Mg₂RhCuO₆ (No. 146) by PET-OMat-S (machine-learned potential) -> atomic volume 10 Å^3/atom
Mn3Sn (P63/mmc) by DFT (LDA) -> atomic volume 13 Å^3/atom
ordered Ta₀.₅Nb₀.₅W (No. 47), (001) biaxial strain, ε = -1.5% by DFT-r2SCAN -> atomic volume 17 Å^3/atom
hexagonal La₂O₂S by DFT (LDA) -> atomic volume 19 Å^3/atom [experimental value: volume 19.70 Å³/atom (diffraction)]
MnIrCoGe (F-43m) by PET-OMat-S (machine-learned potential) -> atomic volume 13 Å^3/atom
Pd₈Ag₃ (No. 12) by EAM (force field) -> atomic volume 15 Å^3/atom
In₃BN₂P₂ (No. 156), under 3 GPa pressure by TM -> atomic volume 16 Å^3/atom
Cu₃In₂Bi (No. 38) by SevenNet-0 (machine-learned potential) -> atomic volume 20 Å^3/atom
ordered Mg₀.₅Hg₀.₅GeP₂ (No. 82) by DFT-r2SCAN -> atomic volume 22 Å^3/atom
LiLa₂FeO₆ (No. 148) by DFT-r2SCAN (remark: not the ground state) -> atomic volume 11 Å^3/atom
AgCu₂MnSe₄ (No. 39) by DFT-PBEsol -> atomic volume 21 Å^3/atom
NbTiIr₆ (No. 187) by DFT-r2SCAN -> atomic volume 15 Å^3/atom
La₂SnN₂Se₂ (No. 139) by DFT-HSE06 -> atomic volume 20 Å^3/atom
As₄SiS₈ (No. 216), under 4.5 GPa pressure by PET-OMAD-S (machine-learned potential) -> atomic volume 20 Å^3/atom
RbNaZnSe₂ (No. 15) by MACE-MPA-0 (machine-learned potential) -> atomic volume 30 Å^3/atom
Mn2B (I4/mcm), +1.5% biaxial strain in the (001) plane by MACE-MPA-0 (machine-learned potential) -> atomic volume 9 Å^3/atom [experimental value: unstrained Mn2B (I4/mcm): volume 9.29 Å³/atom (diffraction)]